MACE-MPA-0 (machine-learned potential) run on tetragonal Ga5AsSb4 (space group #82), -0.75% isotropic strain within the (110) plane finished: elastic strain energy = 0.851 meV per atom, direction-averaged in-plane stress σip (positive for tension) = -0.643 GPa
LDA run on Cu2TeI6 (space group R-3) (remark: doubtful) finished: effective mass of electrons = 0.48 mₑ
LDA (VWN) run on cubic Nb6MnMg (space group #200), -2.4% axial strain in the [111] direction finished: computed Eg = 0.0 eV
r2SCAN run on orthorhombic silver metasilicate (Ag2SiO3) (space group #19), +1.5% (001) biaxial strain, out-of-plane dimension fixed finished: mean nearest-neighbor separation = 1.834 Å, min. Ag–1NN distance = 2.157 Å, longest Ag bond length in the first coordination shell = 2.943 Å
r2SCAN run on La3GeN (space group Pm-3m) finished: V/N = 25 Å³/atom
rev-vdW-DF2 run on hexagonal niobium(IV) telluride (NbTe2) (space group #194) finished: V/N = 26 Å³/atom [observed: NbTe2 (C2/m): volume = 26.20 Å³/atom (diffraction)]
PBEsol run on hexagonal WSi2 (space group P6222), +0.8% uniaxial strain along [1-100] finished: elastic strain energy = 1.015 meV per atom, σ_uniaxial (tensile > 0) = 3.063 GPa
PBEsol run on trigonal CoAuCuSn3 (space group #164) finished: DOS near EF (about ±0.4 eV) = 0.512 states/eV per atom
PBEsol run on monoclinic WRu2Al8 (space group #12) finished: computed Eg = 0.0 eV
HSE06+D3(BJ) run on triclinic Si3H10Cl2N2O4 (space group #2) (remark: doubtful: the cell isn't fully relaxed) finished: V/N = 12 Å³/atom
OFR2 run on tetragonal CaInAlSe4 (space group #82), -2% isotropic strain within the (100) plane finished: effective mass of electrons = 0.29 mₑ
TPSS run on monoclinic Zn3Cd5Se4Te4 (space group #8) finished: computed minimum direct band gap = 0.367 eV
PBEsol run on MgCdHg2Se4 (space group P3m1), P3m1 order with 40% unlike pairs finished: V/N = 28 Å³/atom
GLLB-SC run on rhombohedral Ge3Si3N8 (space group #146), -1.5% axial strain in the [0001] direction finished: directional harmonic mean hole mass ⟨1/mh*⟩⁻¹ = 1.328 mₑ
r2SCAN run on La4PdAg3 (space group Pmm2), +1.5% biaxial strain in the (001) plane finished: V/N = 28 Å³/atom
HSE03 run on monoclinic Pt2CuAl (space group #10) finished: DOS near EF (about ±0.2 eV) = 0.359 states/eV per atom, mean Fermi velocity ⟨vF⟩ = 6.770 10⁵ m/s
r2SCAN+D3(BJ) run on C13H16Ru (space group P-1), at 2 GPa finished: unit-cell parameter a = 7.340 Å, cell length b = 7.935 Å, lattice parameter c = 8.178 Å, ρ_calc = 2.029 g/cc, mean nearest-neighbor separation = 1.130 Å, min. Ru–1NN distance = 2.110 Å [observed: C13H16Ru (P-1): a = 7.669, b = 8.274, c = 8.549 Å (single crystal, 100 K, single-crystal X-ray diffraction, on the paper's own axes)]
r2SCAN run on rhombohedral Hg2Mg3S4Se (space group #160) finished: directional harmonic mean hole mass ⟨1/mh*⟩⁻¹ = 0.361 mₑ
PBEsol run on monoclinic Zr4Cu4Si3Ge (space group #6) finished: E_f = -0.7 eV/atom
PET-OMat-S (machine-learned potential) run on tetragonal NiCuZn2Se4 (space group #121) finished: single-crystal elastic constant C44 = 21.24 GPa, isotropic Poisson ratio (VRH) = 0.376, longitudinal wave velocity of the polycrystalline aggregate = 3.880 km s⁻¹, polycrystalline transverse sound velocity = 1.730 km s⁻¹, ΘD (elastic) = 208.0 K
PBEsol run on SnPtS4 (space group P-4m2), +2% uniaxial strain along [001] finished: elastic strain energy = 1.382 meV per atom, σ_uniaxial (tensile > 0) = 1.074 GPa
r2SCAN run on PuGa2 (space group P6/mmm), +0.75% biaxial strain in the (11-20) plane finished: magnetic moment per atom = 1.9 μB per atom
PBEsol run on tetragonal Ni5Ag2Sb (space group #139) finished: V/N = 13 Å³/atom
PBEsol run on magnesium metagermanate ilmenite finished: effective mass of electrons = 0.33 mₑ
GAM run on orthorhombic CaCdCu4O6 (space group #25) (remark: doubtful: it includes the strain energy of another functional's geometry) finished: E_f = -0.8 eV/atom
PET-OMAD-S (machine-learned potential) run on orthorhombic Au2CuIn (space group #59) finished: GH = 22.48 GPa, VRH Young's modulus = 63.05 GPa, isotropic Poisson ratio (VRH) = 0.402, longitudinal wave velocity of the polycrystalline aggregate = 3.104 km s⁻¹, polycrystalline transverse sound velocity = 1.255 km s⁻¹, ΘD (elastic) = 165.7 K
PBEsol run on monoclinic Ru3Ni3Ge2Si2 (space group #8), +0.5% isotropic strain within the (010) plane finished: DOS near EF (about ±0.2 eV) = 0.696 states/eV per atom, elastic strain energy = 0.478 meV per atom, direction-averaged in-plane stress σip (positive for tension) = 1.097 GPa
HSE06 run on orthorhombic B4BiAsSb2 (space group #38), +1.6% isotropic strain within the (001) plane finished: computed Eg = 0.9 eV
r2SCAN+D3(BJ) run on monoclinic bismuth selenide iodide (BiSeI) (space group #11) finished: E_f = -0.6 eV/atom [observed: BiSeI (Pnma): formation enthalpy = -103 kJ/mol (at 298 K, by electromotive force measurements)]
HISS run on FeCo2Ni5 (space group Cmmm) finished: magnetic moment per atom = 1.3 μB per atom
PBEsol+D3 run on rhombohedral SnBr3 (space group #148) finished: V/N = 36 Å³/atom
r2SCAN run on Ta6S (space group P-1) finished: unit-cell parameter a = 5.246 Å, cell length b = 7.548 Å, lattice parameter c = 7.548 Å, ρ_calc = 15.17 g/cc, mean nearest-neighbor separation = 2.504 Å [observed: a = 5.243 Å (diffraction, on the paper's own axes); Ta6S (C2/c): density = 15.18 g/cm³ (X-ray density)]